TaNbO5 (Pm) by PBEsol (remark: doubtful) → hole mass (harmonic mean over directions) 1.918 m_e
orthorhombic La2TiO5, +0.8% uniaxial strain parallel to [100] by PBEsol → volume 15 Å³ per atom [experimental value: unstrained La2TiO5 (Pnma): volume 15.32 Å³/atom (diffraction)]
Y2Ni8GaAl (Cmmm), biaxially strained by +0.5% in the (010) plane by PBEsol → longest distance from Al to its first shell of neighbours 2.436 Å, strain normal to the (010) plane -0.404 %
zinc-blende cadmium sulphide (F-43m) by LDA → hole mass (harmonic mean over directions) 0.277 m_e [experimental value: CdS (P63mc): hole mass 0.8 m_e (300 K)]
hexagonal gallium(II) sulfide, biaxially strained by +1% in the (0001) plane by PBE+D3(BJ) → strain normal to the (0001) plane -0.547 %
gamma-Si3N4 (Fd-3m) by r2SCAN+D3(BJ) → theoretical smallest direct gap 3.979 eV [experimental value: band gap 4.8 eV (c (cubic))]
Ge2Ga2Te5 (P-3m1), biaxially strained by +1% in the (0001) plane by rev-vdW-DF2 (remark: doubtful) → density of states within about 0.2 eV of the Fermi level 0.383 states/eV per atom, energy relative to the unstrained cell 1.187 meV/atom
CaZn2S2Te (Imm2) by PBE (remark: doubtful) → mean electronic relative permittivity 5.969, long-wavelength refractive index (mean over directions) 2.443
titanium orthosilicate (P2), -3% uniaxial strain parallel to [001] by SevenNet-l3i5 (machine-learned potential) (remark: without LO-TO splitting) → top optical phonon 1091 cm⁻¹
MnAu2 (I4/mmm) by PBE → volume 17 Å³ per atom
half-Heusler TiPtSn (F-43m) by GW (G0W0 from PBE) → theoretical band gap 1.0 eV
murashkoite (iron monophosphide) by r2SCAN → largest spin moment on one atom 1.219 μB [experimental value: ordered moment 0.4 μB (for Fe, roughly, by neutron diffraction)]
scandium(III) telluride, ultrathin sheet by PBE → ionization potential 5.3 eV
In3GaSe3S (P3m1) by r2SCAN+D4 → hole mass (harmonic mean over directions) 0.254 m_e
Ag7In3 (P3m1), biaxially strained by -2.25% in the (0001) plane by r2SCAN+rVV10 → density of states within about 0.2 eV of the Fermi level 0.304 states/eV per atom
RhCo (P3m1), ordering with P3m1 symmetry, 38% of pairs unlike by WC (remark: doubtful: it includes the strain energy of another functional's geometry) → energy relative to the P63/mmc order -4.835 meV/atom
Ag5LiF6 (P-3m1) by r2SCAN → theoretical band gap 0.3 eV
InGa4As5 (R3m), 2 GPa by GFN1-xTB (tight binding) → volume 23 Å³ per atom
Ta2HfSi6 (C222) by PBEsol → density 8.866 g/cm³, mean distance to the nearest neighbour 2.586 Å, lattice constant a 4.823 Å, lattice constant b 8.301 Å, lattice constant c 6.633 Å, mean distance from the Hf site to its 10 nearest neighbours 2.724 Å
magnesium metavanadate (C2/m) by PBEsol → lowest optical phonon at the zone centre (negative if imaginary) 93.49 cm⁻¹, mean electronic relative permittivity 4.119, long-wavelength refractive index (mean over directions) 2.030
WMoS4 (P-6m2), -2% biaxial strain in the (0001) plane by GFN1-xTB (tight binding) (remark: doubtful: it relaxed to a cell whose proportions differ from the given one's by over 8%) → volume 17 Å³ per atom
alpha-PbO2-type titanium dioxide by LDA → lattice constant a 4.505 Å, lattice constant b 5.446 Å, lattice constant c 4.853 Å, density 4.455 g/cm³, mean distance to the nearest neighbour 1.863 Å, shortest distance from O to its first shell of neighbours 1.863 Å [experimental value: a = 4.531, b = 5.501, c = 4.906 Å (powder, on the paper's own axes), density 4.37 g/cm³ (srilankite)]
TaWS3Te (P3m1) by PBE+D3(BJ) → energy of formation -0.8 eV per atom
Zr2V3Mn (R-3m) by MACE-MPA-0 (machine-learned potential) (remark: without LO-TO splitting) → top optical phonon 200 cm⁻¹
cubic LaAlO3 (Pm-3m), +2% uniaxial strain along [110] by PBE → lowest optical phonon at the zone centre (negative if imaginary) 108.3 cm⁻¹
orthorhombic Ni3Sn2 by vdW-DF-C09 → density of states within about 0.4 eV of the Fermi level 0.558 states/eV per atom
olivine-type magnesium thioaluminate, biaxially strained by +0.75% in the (010) plane by HSE06@PBE → theoretical band gap 4.0 eV [experimental value: unstrained MgAl2S4 (Pnma): band gap 4.33 eV (single crystal, 13 K, optical absorption)]
cubic perovskite rubidium manganese fluoride, biaxially strained by +2% in the (001) plane by AM05 → volume 16 Å³ per atom
FeCoNi2B4 (Pmm2), ordering with Pmm2 symmetry, 60% of pairs unlike by PBE → theoretical band gap 0.0 eV
Co3InPbS2 (R-3m) by PBE (remark: doubtful: the gap is so narrow that the bands may be inverted) → hole mass (harmonic mean over directions) 0.306 m_e
bismuth phosphate (P21/c), lattice fixed to that of BiAsO4 by B3LYP → theoretical smallest direct gap 5.431 eV
Pb2ZrSnO6 (I4mm) by PBE → theoretical smallest direct gap 2.681 eV